First-principles data

* trigonal TaPt₄S₆Se₄ (P3m1): LDA density of states within about 0.4 eV of the Fermi level 0.240 states/eV per atom
* hexagonal Ga₂AlN₂P (P6₃mc): rev-vdW-DF2 density of states within about 0.4 eV of the Fermi level 0.069 states/eV per atom
* hexagonal Nb₃AlN₂ (P6₃/mmc), biaxial ε∥ = -1%, (0001) plane: HISS density of states within about 0.4 eV of the Fermi level 0.490 states/eV per atom, energy relative to the unstrained cell 2.655 meV/atom, mean in-plane stress, positive in tension -2.895 GPa
* tetragonal NdBiSbO₄Br (I4/mmm), in the NdBiSbO₄I lattice: PBEsol density of states within about 0.4 eV of the Fermi level 0.607 states/eV per atom, spin polarisation near the Fermi level 97.51 %, largest spin moment on one atom 2.805 μB
* tetragonal Co₂B (I4/mcm), (001)-layered antiferromagnetic order: PBEsol density of states within about 0.4 eV of the Fermi level 1.444 states/eV per atom, largest spin moment on one atom 0.353 μB, energy relative to the ferromagnetic start 51.54 meV per Co atom [experiment: Co2B (tetragonal CuAl2-type, I4/mcm): ordered moment 0.8 μB (for Co)]
* hexagonal Ni₈CuAu₃ (P6̄m2): r²SCAN density of states within about 0.4 eV of the Fermi level 1.161 states/eV per atom, spin polarisation near the Fermi level -68.90 %, largest spin moment on one atom 0.706 μB
* Bi9Se4S2 (P-1): BEEF-vdW density of states within about 0.4 eV of the Fermi level 0.403 states/eV per atom
* orthorhombic NbSnS₄ (Pmmn): r2SCAN-L density of states within about 0.4 eV of the Fermi level 0.391 states/eV per atom
* orthorhombic La₂SbTe (Imma): v2-sregTM density of states within about 0.4 eV of the Fermi level 0.465 states/eV per atom
* orthorhombic Nb₈Sn₃AuC₄ (Imm2), under an applied pressure of 3 GPa: LDA density of states within about 0.4 eV of the Fermi level 0.501 states/eV per atom
* NbW3Se6Te2 (P-6m2), -0.8% uniaxial strain along [1-100]: mBEEF density of states within about 0.4 eV of the Fermi level 0.243 states/eV per atom
* Ru3Ag2Co7 (P3m1): PBEsol density of states within about 0.4 eV of the Fermi level 1.020 states/eV per atom, spin polarisation near the Fermi level -28.49 %, largest spin moment on one atom 1.670 μB
* Fe2Pd12ZnHg (I4/mmm), spins ferromagnetic: r²SCAN density of states within about 0.4 eV of the Fermi level 0.714 states/eV per atom, spin polarisation near the Fermi level -22.02 %, largest spin moment on one atom 3.473 μB
* Ca2In3MnS8 (R-3m): PBEsol density of states within about 0.4 eV of the Fermi level 0.182 states/eV per atom, spin polarisation near the Fermi level 64.09 %, largest spin moment on one atom 3.551 μB
* Ta2MnPt9 (P4/mmm): PBEsol density of states within about 0.4 eV of the Fermi level 0.416 states/eV per atom, spin polarisation near the Fermi level -2.35 %, shear modulus (Hill average) 119.1 GPa, Young's modulus (Hill average) 311.0 GPa, elastic constant C11 393.3 GPa, elastic constant C12 205.9 GPa
* trigonal ZnMoN₂ (P3m1): PBEsol density of states within about 0.4 eV of the Fermi level 0.485 states/eV per atom, energy relative to the P63/mmc order 429.3 meV/atom
* monoclinic Y₆As₂SbBi₃ (C2/m), -3% uniaxial strain parallel to [100]: PBEsol density of states within about 0.4 eV of the Fermi level 0.182 states/eV per atom, energy relative to the unstrained cell 11.33 meV/atom, uniaxial stress, positive in tension -4.343 GPa
* hexagonal SnTe₂ (P6̄m2): r2SCAN+rVV10 (remark: doubtful) density of states within about 0.4 eV of the Fermi level 0.477 states/eV per atom
* monoclinic Ir₅Co (C2/m), 120° spiral magnetic order: BLYP density of states within about 0.4 eV of the Fermi level 1.365 states/eV per atom, largest spin moment on one atom 1.217 μB
* orthorhombic ordered Ga₀.₆₂₅Al₀.₃₇₅Bi (Amm2), in the Ga₅Al₃Sb₈ lattice: r²SCAN density of states within about 0.4 eV of the Fermi level 0.044 states/eV per atom
* tetragonal Nb₅Si₃ (I4/mcm), under an applied pressure of 8 GPa: r²SCAN density of states within about 0.4 eV of the Fermi level 0.381 states/eV per atom
* monoclinic Ca₃La₆BC₂Ge₃ (C2/m): MS1 density of states within about 0.4 eV of the Fermi level 0.419 states/eV per atom
* orthorhombic GeH₂ (Pnma): HLE17 density of states within about 0.4 eV of the Fermi level 0.024 states/eV per atom
* orthorhombic Ti₅Ru₆Al (Immm): optB88-vdW density of states within about 0.4 eV of the Fermi level 0.337 states/eV per atom